Nb6Mo5W in Imm2; DFT-HSE06; near-Fermi-level density of states (DOS, window half-width ≈ 0.4 eV) 0.596 states/eV per atom; excess enthalpy over a mechanical mixture of Fd-3m NbW and Fd-3m NbMo -0.577 meV atom⁻¹
BeCdS4Zn2 in I-42m, No. 121; AK13; effective mass of electrons 0.34 m₀
CaMo2O4 in I41/amd, +1.2% uniaxial strain along [100]; r2SCANh; net magnetization 0.00 Bohr magnetons per atom
MgPtSc in Cmcm, No. 63, -4.5% (001) biaxial strain; PET-OMat-S (machine-learned potential); elastic strain energy 41.15 meV atom⁻¹; average in-plane normal stress (+ tensile, − compressive) -7.548 GPa
MgYCu2Si2 in P-3m1; DFT-r2SCAN; density 4.996 g/cm³; average nearest-neighbor distance ⟨dNN⟩ 2.534 angstrom; lattice constant a 4.097 angstrom; c 6.780 angstrom; average distance from the Cu site to its 3 nearest neighbors 2.380 angstrom
Al2In3P4Sb in R3m, No. 160, constrained to the In3Ga2P4Sb lattice; DFT-HSE06 (remark: doubtful); calculated band gap 0.24 eV
Na2LiTaS4 in P-42m; DFT-r2SCAN (remark: without LO-TO splitting); maximum zone-center phonon frequency (no LO-TO splitting) 444 cm⁻¹
RhSn2 in I4/mcm, No. 140; MS-B86bl; volume 19.6 Å³ per atom; vs expt.: volume 19.25 Å³/atom (diffraction)